Calculated properties

[DFT-PBEsol] copper aluminum sulfide (space group Fdd2): volume = 18 Å³ per atom; vs measured: CuAlS2 (I-42d): volume = 18.57 Å³/atom (diffraction)